First-principles data

Experimentally, SiZrO4 (zircon, I41/amd) has a density of 4.7 g/cm³ (298 K). With PBE, we obtain for SiZrO4 (P-4m2, no. 115) a density of 4.800 g cm⁻³, a mean nearest-neighbour distance of 1.884 Å, a cell parameter a of 3.333 Å, a length of lattice vector c of 5.710 Å and an average Si-site bond length (4 nearest neighbors) of 1.813 Å.
With PBEsol, we obtain for Mg6N2PSb (P4/mmm, no. 123) a density of 3.540 g cm⁻³, a mean nearest-neighbour distance of 2.282 Å, a cell parameter a of 4.246 Å, a length of lattice vector c of 8.498 Å and an average Mg-site bond length (2 nearest neighbors) of 2.124 Å.
Calculations on B4N3Sb (P-6m2, no. 187) with PBE+D3(BJ) yield a density of 3.368 g cm⁻³, a mean nearest-neighbour distance of 1.731 Å, a cell parameter a of 2.999 Å and an average Sb-site bond length (3 nearest neighbors) of 1.731 Å.
With PBE, we obtain for PbSrHf2O6 (P4mm, no. 99) a density of 8.658 g cm⁻³, a mean nearest-neighbour distance of 2.176 Å, a cell parameter a of 4.139 Å and an average Hf-site bond length (5 nearest neighbors) of 2.066 Å.
With PBEsol, we obtain for spinel NiCo2S4 (+3% uniaxial strain along [001]) a density of 5.142 g cm⁻³, a mean nearest-neighbour distance of 2.169 Å, a d_min(Co–first shell) of 2.218 Å, a d_max from Co to its first coordination shell of 2.244 Å and an average transverse strain of -0.858 %.
When CdCu2 (P63/mmc) is measured, the density is 9.01 g/cm³. Calculations on CdCu2 (I4/mmm, no. 139) with PBE yield a density of 8.916 g cm⁻³, a mean nearest-neighbour distance of 2.601 Å, a cell parameter a of 3.076 Å, a length of lattice vector c of 9.429 Å and an average Cd-site bond length (14 nearest neighbors) of 2.893 Å.
With PBEsol, we obtain for ScHfC2 (R-3m) a density of 8.336 g cm⁻³, a mean nearest-neighbour distance of 2.298 Å, a cell parameter a of 3.266 Å, a length of lattice vector c of 16.01 Å and an average Hf-site bond length (6 nearest neighbors) of 2.286 Å.
As measured, AlAs (F-43m) has a density of 3.76 g/cm³ (cubic, 300 K) and a = 5.662 Å (cubic). Calculations on zinc-blende AlAs (F-43m) with r²SCAN yield a density of 3.698 g cm⁻³, a mean nearest-neighbour distance of 2.459 Å, a cell parameter a of 5.678 Å and a minimum distance from Al to any other atom of 2.459 Å.
Calculations on ordered Si0.5Ge0.5 (I-4m2, no. 119) with PBEsol yield a density of 5.008 g cm⁻³, a mean nearest-neighbour distance of 2.565 Å, a cell parameter a of 4.944 Å, a length of lattice vector c of 2.732 Å and an average Ge-site bond length (6 nearest neighbors) of 2.620 Å.
When K0.5Bi0.5TiO3 (alloy, tetragonal, P4mm) is measured, the density is 5.77 g/cm³ (ceramic, 298 K, X-ray density, powder XRD Rietveld). With PBE, we obtain for KBiTi2O6 (Pmm2) a density of 5.230 g cm⁻³, a mean nearest-neighbour distance of 1.999 Å, a cell parameter a of 3.771 Å, a b lattice parameter of 7.691 Å, a length of lattice vector c of 4.815 Å and an average Ti-site bond length (6 nearest neighbors) of 2.131 Å.
In experiments on Ru (P63/mmc), the density is 12.2 g/cm³ (at STP). With PBEsol, we obtain for fcc Ru a density of 12.55 g cm⁻³, a mean nearest-neighbour distance of 2.665 Å, a cell parameter a of 3.768 Å and an average Ru-site bond length (12 nearest neighbors) of 2.665 Å.
With PBEsol, we obtain for In4Ga2Sb3As3 (Cm, no. 8) a density of 5.600 g cm⁻³, a mean nearest-neighbour distance of 2.625 Å, a cell parameter a of 19.02 Å, a b lattice parameter of 4.374 Å, a length of lattice vector c of 8.708 Å and a conventional unit cell angle β of 103.2 degrees.
In the lab, ZrCo6Ge6 (P6/mmm) shows a density of 8.45 g/cm³ and a = 5.061, c = 7.808 Å (diffraction). Calculations on ZrCo6Ge6 (P6/mmm, no. 191) with PBE yield a density of 8.451 g cm⁻³, a mean nearest-neighbour distance of 2.458 Å, a cell parameter a of 5.068 Å, a length of lattice vector c of 7.779 Å and an average Zr-site bond length (20 nearest neighbors) of 3.058 Å.
With PBEsol, we obtain for ZrHfCN (R3m, no. 160) a density of 10.19 g cm⁻³, a mean nearest-neighbour distance of 2.281 Å, a cell parameter a of 3.241 Å, a length of lattice vector c of 15.89 Å and an average Zr-site bond length (6 nearest neighbors) of 2.308 Å.
Measurements on ZrO (Fm-3m) find a = 4.62 Å (diffraction). Calculations on rock salt ZrO (Fm-3m, no. 225) with PBEsol yield a density of 7.604 g cm⁻³, a mean nearest-neighbour distance of 2.271 Å, a cell parameter a of 4.541 Å and an average Zr-site bond length (6 nearest neighbors) of 2.271 Å.
With r²SCAN, we obtain for CuBiH4 (R-3m) a density of 7.415 g cm⁻³, a mean nearest-neighbour distance of 1.857 Å, a cell parameter a of 3.196 Å, a length of lattice vector c of 21.00 Å and an average H-site bond length (first coordination sphere) of 2.256 Å.